* HfW2NbO8 [P2/m]: DFT-r2SCAN ΔH$_f$ -2.5 eV/atom
* Gd$_3$GeIr$_6$Si$_2$ [P6$_3$/mmc, #194]: PBE+U unit cell dimension a 5.586 Å, lattice constant c 15.50 Å
* NiPdSi$_2$ [P2$_1$/m, #11], +1.5% biaxial strain parallel to (001), zero out-of-plane strain: WC electronic DOS in a window of about ±0.4 eV centered on the Fermi energy 0.297 states/eV per atom
* Ga$_2$SeTe [P$\bar{3}$m1, #164], +2.4% isotropic strain within the (0001) plane: PET-OMAD-S+D3(BJ) (machine-learned potential) V/N 26 Å³ per atom
* AuAg3Sn4 [P2/m]: SevenNet-l3i5 (machine-learned potential) V/N 24 Å³ per atom
* Ru$_2$TaV [P4/mmm, #123]: revTPSS electronic DOS in a window of about ±0.2 eV centered on the Fermi energy 0.941 states/eV per atom, mean Fermi speed 3.504 10⁵ m/s
* GaInO$_5$Zn$_2$ [P6$_3$/mmc, #194], +4.5% isotropic strain within the (0001) plane: DFT-PBE unit cell dimension a 3.502 Å, lattice constant c 21.78 Å, density ρ 5.676 g/cm^3, average distance from each atom to its closest neighbor 2.003 Å, distance from zinc to the closest atom in its first coordination shell 1.981 Å, maximum distance from Zn to its first-shell neighbors 2.083 Å; vs measured: unstrained GaInO5Zn2 ((1,2)-type, P63/mmc): a = 3.292, c = 22.52 Å
* AlCu$_2$GaO$_4$ [P$\bar{3}$m1, #164], +2.4% isotropic strain within the (10$\bar{1}$0) plane: DFT-PBEsol lattice constant c 11.62 Å, density ρ 5.566 g/cm^3, average distance from each atom to its closest neighbor 1.901 Å, distance from gallium to the closest atom in its first coordination shell 1.969 Å, maximum distance from Ga to its first-shell neighbors 2.004 Å, strain perpendicular to the (10$\bar{1}$0) plane -1.559 %
* Sr2TiNbO6 [P4/mmm], on the lattice of Sr2HfNbO6: DFT-PBEsol electronic DOS in a window of about ±0.2 eV centered on the Fermi energy 0.229 states/eV per atom
* BrPTi [P$\bar{6}$m2, #187], +0.75% isotropic strain within the (0001) plane: rVV10 (remark: without LO-TO splitting) highest phonon wavenumber at q = 0 (without LO–TO splitting) 412 cm^-1
* FeNiPdPt [P4/mmm, #123], +1.2% isotropic strain within the (001) plane: DFT-r2SCAN electronic DOS in a window of about ±0.2 eV centered on the Fermi energy 0.582 states/eV per atom, spin polarization near the Fermi level -48.24 %, maximum atom-resolved spin moment 3.336 μ_B
* Ba$_2$FeMnO$_6$ [P4/mmm, #123], -2.4% uniaxial strain parallel to [100]: DFT-PBEsol (remark: doubtful: differences from other cells or methods may come from unequal k-meshes, smearings or other settings) maximum atom-resolved spin moment 2.797 μ_B
* Ge2SSe [P21/m], +0.75% uniaxial strain along [010]: HSE06@PBE (remark: doubtful: the step to a band edge, which was taken from another method's bands, may not hold here) calculated VBM–CBM gap 1.4 eV; vs measured: unstrained Ge2SSe (alloy, Pnma): band gap 1.38 eV (polarised absorption and photoreflectance)
* HfN$_2$Ti [P$\bar{6}$m2, #187]: PET-MAD-S 1.6 (machine-learned potential) bulk modulus B$_0$ 234 GPa
* Hf$_3$SSe$_5$ [R3, #146]: rev-vdW-DF2 hole effective mass m$_h$* harmonically averaged over directions 0.303 mₑ
* hcp Co [P6$_3$/mmc, #194]: DFT-PBE (remark: doubtful) electronic DOS in a window of about ±0.2 eV centered on the Fermi energy 0.869 states/eV per atom, spin polarization near the Fermi level -66.27 %